C6H10F6N2Si (P2/c): theory against experiment

### Volume
| source | value | notes |
|---|---|---|
| r²SCAN+D3(BJ) | 9.094 Å³/atom | calculated |
| DFT-LDA | 8.716 Å³/atom | calculated |
| r²SCAN+rVV10 | 8.999 Å³/atom | calculated |
| PET-MAD-S 1.6+D3(BJ) (machine-learned potential) | 9.111 Å³/atom | calculated |
| rVV10 | 9.366 Å³/atom | calculated |
| HSE06+D3 | 9.419 Å³/atom | calculated |
| lab | 9.40 Å³/atom | 100 K, diffraction |